Computed values

Q: What does EAM (force field) give for Pd₇Ti (No. 139)?
A: The bulk modulus K is 164 GPa.

Task: estimate the LDA result for Zr₄CN₃ (No. 10).
Answer: electronic density of states near the Fermi level (within about 0.2 eV) 0.297 states/eV per atom

Q: What does PBEsol give for ordered In₀.₅Ga₀.₅P (No. 65) (at 3 GPa) (remark: doubtful)?
A: The one-third of the trace of the high-frequency dielectric tensor is 9.979 and the zero-frequency electronic refractive index (directional average) is 3.159.

Q: What does PBEsol give for LaSiAl (No. 194)?
A: The basal-plane resistivity due to electron-phonon scattering at 300 K is 24.89 micro-ohm cm, the phonon-limited resistivity along the c axis at 300 K is 40.67 micro-ohm cm, the electron-phonon interaction constant lambda is 0.164 and the electron MFP at 300 K is 14.34 nm.

Q: What does PBEsol give for VInO₄-V?
A: The lowest zone-center optical phonon frequency (negative if imaginary) is 87.92 cm⁻¹, the one-third of the trace of the high-frequency dielectric tensor is 6.922 and the zero-frequency electronic refractive index (directional average) is 2.631.

Q: What does r2SCAN give for Li₂Cs₂SeTe (No. 99)?
A: The lowest zone-center optical phonon frequency (negative if imaginary) is 49.51 cm⁻¹, the one-third of the trace of the high-frequency dielectric tensor is 4.178, the zero-frequency electronic refractive index (directional average) is 2.044 and the birefringence n∥ − n⊥ relative to the optic axis is -0.073.

Task: estimate the rVV10 result for VCu₂Te₃S (No. 8).
Answer: volume per atom 26.6 Å3/atom

Task: estimate the r2SCAN result for Mg₄SrLa (No. 216).
Answer: electronic density of states near the Fermi level (within about 0.2 eV) 0.680 states/eV per atom, Drude ħω_p (rms average over x, y and z) 2.992 eV and mean ρ0 × λ over crystal directions 23.37 10⁻¹⁶ Ω m²

Q: What does r2SCAN give for PtAu (P4/nmm) (2 + 2 superlattice)?
A: The electrical resistivity at 300 K is 10.6 micro-ohm cm.
Experimentally, Au0.5Pt0.5 (alloy) has a resistivity of 43.5 μΩ cm (quenched single-phase solid solution, approximate maximum near 50% Au).

Task: estimate the revPBE0 result for ZrBi₂ZnO₆ (No. 146).
Answer: calculated band gap 4.99 eV

Q: What does MS-B86bl give for Pt₂ScLaGe₂ (No. 164)?
A: The volume per atom is 19.7 Å3/atom.

Task: estimate the r2SCAN result for RhKO₂ (No. 194).
Answer: lowest zone-center optical phonon frequency (negative if imaginary) 68.37 cm⁻¹, average lattice thermal conductivity at 300 K 36.75 W m⁻¹ K⁻¹, in-plane (⊥ c) lattice thermal conductivity at 300 K 50.64 W m⁻¹ K⁻¹, c-axis component of the lattice thermal conductivity tensor at 300 K 8.963 W m⁻¹ K⁻¹ and orientation-averaged phonon thermal conductivity at 300 K for isotopically pure material 38.32 W m⁻¹ K⁻¹

Q: What does r2SCAN+SOC give for Sn₂Au₅Ag (No. 139)?
A: The E_f is 0.03 eV atom⁻¹.

Task: estimate the rVV10 result for ordered WSe₀.₂₅Te₁.₇₅ (No. 8) (remark: without LO-TO splitting).
Answer: top zone-centre optical mode 246 cm⁻¹

Task: estimate the PET-OMat-S+D3(BJ) (machine-learned potential) result for SnH4 (C2/c) (at 3 GPa).
Answer: volume per atom 11.0 Å3/atom

Task: estimate the HSE03 result for Ag₃Ni₂Zr (No. 191).
Answer: electronic density of states near the Fermi level (within about 0.2 eV) 0.509 states/eV per atom

Q: What does LDA give for orthorhombic Sb₂Se₃ (-3% biaxial strain in the (100) plane)?
A: The volume per atom is 25.7 Å3/atom.
In experiments on unstrained Sb2Se3 (Pnma), the volume is 26.92 Å³/atom (diffraction).

Q: What does PBEsol give for Al₂Zn₃S₅Se (No. 146) (-1% biaxial strain in the (0001) plane)?
A: The ε(0) is 8.7.

Task: estimate the r2SCAN result for GaCu₄Sc (No. 216).
Answer: density ρ 7.522 g/cm^3, mean NN distance 2.570 Å, length of lattice vector a 6.880 Å and average distance from the Ga site to its 16 nearest neighbors 2.884 Å

Q: What does BLYP give for AgIn5S4Se4 (P-42m)?
A: The calculated band gap is 0.16 eV.

Q: What does SOGGA11 give for beta-NaFeO2-type ZnGeN₂ (+0.75% biaxial strain in the (001) plane)?
A: The elastic strain energy is 1.293 meV/atom and the average in-plane stress (σxx + σyy)/2 (tensile > 0) is 2.798 GPa.

Task: estimate the r2SCAN result for Li2CaMgBr4Cl2 (P1) (+2% uniaxial strain along [010], other dimensions held).
Answer: elastic strain energy 1.442 meV/atom and axial stress under uniaxial loading (tensile positive) 0.920 GPa

Task: estimate the LDA result for Ni₂BaSi (No. 166).
Answer: E_f -0.50 eV atom⁻¹

Q: What does r2SCAN give for Pb₂CsF₅ (No. 139) (-0.8% uniaxial strain along [100])?
A: The lowest zone-center optical phonon frequency (negative if imaginary) is 52.37 cm⁻¹, the one-third of the trace of the high-frequency dielectric tensor is 3.126 and the zero-frequency electronic refractive index (directional average) is 1.768.